Calculated properties

crystal & space group & system & method & remark & maximum zone-center phonon frequency (no LO-TO splitting) [cm^-1] & expt. \\
\hline
ordered Hg0.5Zn0.5Se & I-42d & at 4.5 gigapascals & r2SCAN & without LO-TO splitting & 246 & - \\
GaAlN2 & I-42d & - & PET-OMat-S (machine-learned potential) & without LO-TO splitting & 698 & - \\
silver indium diselenide & R-3m & - & LDA & without LO-TO splitting & 171 & AgInSe2 (I-42d): highest zone-centre phonon 219 cm⁻¹ (single crystal, polarised far-infrared reflectivity at room temperature) \\
HfZrIr2As2 & P-4m2 & - & PBEsol+U & without LO-TO splitting & 244 & - \\
Ga3BAs4 & P-4m2 & - & PBEsol & without LO-TO splitting & 572 & - \\
AlGeTe2 & R-3m & - & MACE-MPA-0 (machine-learned potential) & without LO-TO splitting & 204 & - \\
rubidium lithium sulfate & F-43m & - & PBEsol & without LO-TO splitting & 1120 & - \\
PbFeMn2 & F-43m & - & HSE06 & not the ground state; without LO-TO splitting & 164 & - \\